Calculated properties

1. Ba5(BO3)3F [Pnma]: r2SCANh V/N 16.1 Å³/atom; vs lab value: volume = 16.12 Å³/atom (293 K, diffraction)
2. B2 TiNi: revPBE bulk modulus B0 152 GPa; vs lab value: bulk modulus = 140 GPa (B2)
3. vacancy-ordered double perovskite Cs₂TeBr₆: B3LYP unit-cell edge length a 11.538 Å; vs lab value: a = 10.916 Å (single crystal, 293 K, single-crystal X-ray diffraction)
4. tetragonal LaOCl [P4/nmm]: r2SCAN meta-GGA cohesive energy (Ec) 6.19 eV per atom
5. rock-salt CrN [Fm-3m]: AM05 (remark: the same as without the splitting, since it is a metal in AM05) ω_max(Γ) with LO-TO splitting 366 cm⁻¹
6. rock-salt BaS: r2SCAN meta-GGA unit-cell edge length a 6.427 Å; vs lab value: a = 6.38 Å (cF8)
7. 2H-SnS₂: PBE+D3 electronic contribution to the dielectric constant 8.12; vs lab value: electronic permittivity = 7.6 (in the basal plane, infrared reflectivity)
8. mullite-type BiMn₂O₅: r2SCAN+U (remark: in its own antiferromagnetic order) magnetization M 0.00 μB/atom
9. A15 Nb₃Au: BEEF-vdW speed of sound for longitudinal waves 4.85 km/s, transverse speed of sound 2.33 km/s, TD 289 K; vs lab value: Debye temperature = 280 K (A15, calorimetric)
10. CdO [Fm-3m]: optB88-vdW νTO(Γ) 247 cm⁻¹; vs lab value: zone-centre TO phonon = 270 cm⁻¹ (cubic)
11. AuCl₃ [P2₁/c]: r2SCAN meta-GGA computed minimum direct band gap 1.48 eV
12. delafossite PdCrO₂: r2SCAN+rVV10 unit-cell edge length a 2.902 Å, unit-cell parameter c 18.157 Å; vs lab value: a = 2.923, c = 18.093 Å (delafossite, 300 K, hexagonal setting, synchrotron X-ray powder diffraction)